{"formula": "rhombohedral Al₂As₄Ga₃P", "sg": "R3m", "case": "-0.8% uniaxial strain along [11-20]", "xc": "PET-OMat-S+D3(BJ) (machine-learned potential)", "average volume per atom [Å³/atom]": 22.2}
{"formula": "rhombohedral Na₂O₈PbSe₂", "sg": "R-3m", "xc": "r2SCAN", "average electron effective mass [m_0]": 0.57}
{"formula": "cubic Cs₂F₆GaLi", "sg": "Fm-3m", "xc": "HSE06+BSE", "binding energy E_bind of the lowest momentum-direct exciton [eV]": 2.090, "lowest bright exciton energy [eV]": 6.690, "refractive index at λ = 589 nm from the Bethe–Salpeter equation": 1.597}
{"formula": "HfNbVN3", "sg": "Cm", "xc": "PBEsol", "frequency of the lowest Γ-point optical mode (negative values denote imaginary frequencies) [cm⁻¹]": 169.9, "electron-phonon coupling parameter": 0.313, "conduction-electron mean free path at 300 K [nm]": 4.339}
{"formula": "cubic Ba₂O₆SrW", "sg": "Fm-3m", "case": "on the lattice of Ba2SrSeO6", "xc": "HSE06", "computed Eg (direct) [eV]": 4.502}
{"formula": "MgZrIrIn", "sg": "F-43m", "case": "+1.5% uniaxial strain along [110]", "xc": "HISS", "computed band-gap energy [eV]": 1.17}
{"formula": "rhombohedral NSnTi₂", "sg": "R-3m", "xc": "HISS", "B0 [GPa]": 154}
{"formula": "ZrSn2Se4Te2", "sg": "P3m1", "case": "+0.75% biaxial strain in the (0001) plane", "xc": "r2SCAN+D3(BJ)", "frequency of the lowest Γ-point optical mode (negative values denote imaginary frequencies) [cm⁻¹]": 16.62}
{"formula": "cubic Ba₂AlTaO₆ (barium aluminum tantalate)", "sg": "Fm-3m", "xc": "TASK", "average electron effective mass [m_0]": 0.96}
{"formula": "orthorhombic Al₂La₃", "sg": "Immm", "xc": "PBEsol", "polycrystalline P-wave velocity [km/s]": 3.887, "vt (polycrystal) [km/s]": 2.169, "Debye temperature from elastic constants [K]": 237.3}
{"formula": "trigonal BiK₃O₉Ta₂", "sg": "P-3m1", "xc": "SCAN+rVV10", "average volume per atom [Å³/atom]": 13.1}
{"formula": "HfZr3O8", "sg": "P1", "xc": "PBEsol", "computed band-gap energy [eV]": 3.65}
{"formula": "rhombohedral BrFILa", "sg": "R3m", "xc": "r2SCAN+rVV10", "remark": "doubtful", "average electron effective mass [m_0]": 2.43}
{"formula": "orthorhombic gadolinium scandate", "case": "-3% uniaxial strain along [001]", "xc": "BEEF-vdW", "maximum local spin moment [μB]": 6.759}
{"formula": "trigonal Pb₃S₂Se", "sg": "P-3m1", "xc": "PBEsol", "heat of formation [eV per atom]": -0.55}
{"formula": "Ag2InSnSb2", "sg": "R3m", "xc": "HSE06", "D(E) averaged from about 0.2 eV below to about 0.2 eV above EF [states/eV per atom]": 0.317}
{"formula": "cubic AlPd", "sg": "P2₁3", "case": "+2% biaxial strain in the (001) plane", "xc": "MEAM (force field)", "average volume per atom [Å³/atom]": 13.8}
{"formula": "monoclinic BrClH₂K₄O₂", "sg": "Pm", "xc": "SevenNet-l3i5 (machine-learned potential)", "frequency of the lowest Γ-point optical mode (negative values denote imaginary frequencies) [cm⁻¹]": 47.24}
{"formula": "orthorhombic N₂TaV", "sg": "Cmc2₁", "xc": "HSEsol", "computed band-gap energy [eV]": 0.00}
{"formula": "orthorhombic Ca₂O₄Pd", "sg": "Cmmm", "xc": "vdW-DF3-opt2", "average electron effective mass [m_0]": 1.24}
{"formula": "tetragonal CuPtTi", "sg": "P4/nmm", "xc": "LDA (VWN)", "D(E) averaged from about 0.2 eV below to about 0.2 eV above EF [states/eV per atom]": 0.423}
{"formula": "monoclinic FeCr₂S₄ (iron chromium sulfide)", "sg": "C2/m", "case": "-0.8% biaxial strain in the (001) plane", "xc": "PBEsol", "average volume per atom [Å³/atom]": 12.7, "observed": "unstrained FeCr2S4 (Fd-3m): volume 17.85 Å³/atom (diffraction)"}
{"formula": "trigonal BaCaGa₂Zn₂", "sg": "P-3m1", "xc": "PET-OMat-S (machine-learned potential)", "polycrystalline shear modulus in the Voigt-Reuss-Hill approximation [GPa]": 20.68, "modulus of elasticity (Hill average) [GPa]": 52.29, "elastic stiffness constant C11 [GPa]": 80.25, "elastic stiffness constant C12 [GPa]": 23.25, "elastic stiffness constant C13 [GPa]": 17.98, "elastic stiffness constant C33 [GPa]": 58.49}
{"formula": "tetragonal Ag₄Pd₄Pt", "sg": "I4/mmm", "xc": "PBEsol", "elastic stiffness constant C33 [GPa]": 212.0, "elastic stiffness constant C44 [GPa]": 86.52, "maximum zone-centre vibrational frequency of the computational cell [cm⁻¹]": 186.1, "enthalpy of mixing ΔH_mix from the I4/mmm end members Pd₅Ag₄ and Pt₅Ag₄ [meV/atom]": -8.202, "polycrystalline Poisson's ratio ν (Hill average)": 0.351, "polycrystalline P-wave velocity [km/s]": 4.412}
{"formula": "rhombohedral CsNO₃ (cesium nitrate)", "sg": "R32", "xc": "vdW-DF-cx", "average electron effective mass [m_0]": 1.70}
{"formula": "rhombohedral B₂Ba₂CaO₆", "sg": "R-3m", "xc": "PBEsol", "remark": "without LO-TO splitting", "ω_max(Γ) [cm⁻¹]": 1218}
{"formula": "trigonal F₆InSbV", "sg": "P3", "case": "-1% biaxial strain in the (0001) plane", "xc": "rVV10", "remark": "without LO-TO splitting", "ω_max(Γ) [cm⁻¹]": 396}
{"formula": "cubic AuPdSnZr", "sg": "F-43m", "xc": "PBEsol", "heat of formation [eV per atom]": -0.58}
{"formula": "monoclinic B₂BrI₅", "sg": "Pm", "xc": "B1WC", "computed band-gap energy [eV]": 3.76}
{"formula": "monoclinic Ge₅Sn₃", "sg": "Cm", "case": "+3% biaxial strain in the (001) plane", "xc": "r2SCAN", "longest Ge–neighbour distance in the first coordination sphere [Å]": 2.761, "strain component in the direction normal to (001) [%]": -1.916}
{"formula": "rhombohedral Cd₂SeTe", "sg": "R-3m", "xc": "HSE06", "average volume per atom [Å³/atom]": 25.5}
{"formula": "tetragonal AgAl₂LiTe₄", "sg": "I-42m", "xc": "PBEsol", "elastic stiffness constant C44 [GPa]": 16.55, "maximum zone-centre vibrational frequency of the computational cell [cm⁻¹]": 364.5, "polycrystalline Poisson's ratio ν (Hill average)": 0.335, "polycrystalline P-wave velocity [km/s]": 3.506, "vt (polycrystal) [km/s]": 1.746, "Debye temperature from elastic constants [K]": 189.0}